1. TiNbSi₄ (Pmma), under biaxial strain of -4.5% in the (001) plane: GGA-PBEsol mean atomic volume 14 Å³/atom
2. PtMnSb (I4̄m2): SevenNet-l3i5 (machine-learned potential) (remark: not the ground state; doubtful) θD from elastic constants 178.6 K
3. hcp calcium metal: PET-MAD-S 1.6 (machine-learned potential) (remark: doubtful) relative total energy (I4/mmm phase taken as zero) -0.64 meV/atom
4. spinel Lu₂MnS₄, +1.5% [110] uniaxial strain: GGA-PBEsol highest spin magnetic moment among all atomic sites 4.225 Bohr magnetons, E(ε) − E(0) 1.077 meV/atom, tension-positive uniaxial stress 1.076 GPa
5. Mo₂ReS₆ (Cm), under biaxial strain of -1.5% in the (001) plane: PBE+D3(BJ) a 16.07 Å, b 3.085 Å, cell length c 6.304 Å, ρ_calc 6.314 g cm⁻³, mean nearest-neighbour (NN) spacing 2.392 Å, shortest Mo–neighbor distance in the first coordination shell 2.395 Å
6. WSSe (P6̄m2): r²SCAN theoretical band gap Eg 0.9 eV [observed: WSSe (P3m1): optical gap 1.89 eV (film, 1 layer, 4 K, reflectance contrast and photoluminescence)]
7. ordered Ge₀.₂₅Si₀.₇₅ (C2/m), under 2 GPa: r²SCAN mean atomic volume 20 Å³/atom
8. Se (elemental selenium) (P3₁21), under biaxial strain of +2% in the (0001) plane: PBE+D3(BJ) mean atomic volume 25 Å³/atom [observed: unstrained Se (P3121): volume 26.10 Å³/atom (diffraction)]
9. TiC (titanium(IV) carbide) (P6₃mc): LDA (VWN) density of states at the Fermi level 0.138 states/eV per atom
10. ordered Zr₀.₆Ti₀.₄O₂ (I4/mmm), under 1.5 GPa: rigid-ion Morse (force field) mean atomic volume 11 Å³/atom
11. HgGeS2, sheet, on the lattice of HgGeSe2: DFT-LDA (remark: doubtful) ionisation energy 5.9 eV
12. Al2Se3 (C2/m): GGA-PBE first-shell ⟨d⟩ at the Se site 2.526 Å
13. ScYN₂ (P4/mmm): GGA-PBEsol E_f -1.9 eV atom⁻¹
14. Ni₂GaSb (Pmn2₁), +2.4% [001] uniaxial strain: MACE-MPA-0 (machine-learned potential) E(ε) − E(0) 0.803 meV/atom, tension-positive uniaxial stress 0.670 GPa
15. Nd3Tl (Pm-3m): r²SCAN net spin moment 2.9 μB/atom
16. Ta₂Nb₄CN₂ (C2), -1% [001] uniaxial strain: r²SCAN electronic density of states near the Fermi level (within about 0.2 eV) 0.304 states/eV per atom, E(ε) − E(0) 1.571 meV/atom, tension-positive uniaxial stress -3.742 GPa
17. RuCo5 (Amm2), +1.5% biaxial strain in the (100) plane: GGA-PBEsol a 3.957 Å, b 2.546 Å, cell length c 13.15 Å, ρ_calc 9.916 g cm⁻³, mean nearest-neighbour (NN) spacing 2.455 Å, shortest Co–neighbor distance in the first coordination shell 2.441 Å
18. Ti₂MoAlC₂ (P6₃mc), (112̄0)-plane biaxial strain: -3%, cell clamped out of plane: PET-OMat-S (machine-learned potential) E(ε) − E(0) 33.65 meV/atom, mean biaxial stress (tension positive) -15.47 GPa
19. MnPS₃ (manganese thiophosphate) (C2/m): PBE0 theoretical minimum vertical band gap 3.736 eV, highest spin magnetic moment among all atomic sites 4.421 Bohr magnetons [observed: band gap 3.0 eV, ordered moment 4.43 μB (monoclinic layered, antiferromagnetic, for Mn, neutron powder diffraction)]
20. hexagonal indium mononitride, (0001)-plane biaxial strain: +1.5%, cell clamped out of plane: PET-OMAD-S (machine-learned potential) (remark: without LO-TO splitting) highest Γ-point phonon frequency 533 cm⁻¹ [observed: InN (F-43m): highest zone-centre phonon 457 cm⁻¹ (film, Raman scattering)]
21. In₃GaSe₂S₂ (P3m1), under biaxial strain of +3% in the (0001) plane: PET-MAD-S 1.6+D3(BJ) (machine-learned potential) mean atomic volume 28 Å³/atom
22. zinc-blende GaBi (F-43m): GGA-PBEsol electronic density of states near the Fermi level (within about 0.2 eV) 0.131 states/eV per atom
23. ScPb₂SbO₆ (P4/mmm), (100)-plane biaxial strain: +3.6%, cell clamped out of plane: GGA-PBE E(ε) − E(0) 33.42 meV/atom, mean biaxial stress (tension positive) 9.882 GPa
24. cubic SrSnO3 (Pm-3m): LAK mean atomic volume 14 Å³/atom [observed: SrSnO3 (Pnma): volume 13.07 Å³/atom (diffraction)]
25. ordered GeSe₀.₇₅Te₀.₂₅ (Pm): r²SCAN+rVV10 electron effective mass 0.27 mₑ
26. In₂NBr (R3m): GGA-PBEsol mean atomic volume 24 Å³/atom
27. 4H-ZnS (P63mc), started as P63mc: GGA-PBEsol Voigt–Reuss–Hill shear modulus 34.43 GPa, Young's modulus (Voigt–Reuss–Hill average) 90.18 GPa, relative total energy (R3m phase taken as zero) -0.64 meV/atom [observed: ZnS (F-43m): Young's modulus 87.6 GPa; ZnS (sphalerite, F-43m): shear modulus 31.5 GPa (298 K, isotropic average)]
28. Sr₂TiRuO₆ (P4/mmm): GGA-PBE (remark: doubtful: it includes the strain energy of another functional's geometry) E_f -2.5 eV atom⁻¹
29. BiSbSe₂Te, 2D slab, strained +2% along both in-plane axes: SCAN ionisation energy 6.0 eV
30. CdSrCrBiSe₆ (F4̄3m): SevenNet-l3i5 (machine-learned potential) E_f -0.3 eV atom⁻¹
31. VS2, sheet, +0.75% uniaxial strain along a shortest lattice vector: DFT-LDA electronic density of states near the Fermi level (within about 0.2 eV) 0.943 states/eV per atom, DOS spin polarization near EF -4.53 %, highest spin magnetic moment among all atomic sites 0.128 Bohr magnetons
32. Mg₂Cd₃Zn₃O₈ (P3m1): HSE06@PBE theoretical band gap Eg 1.7 eV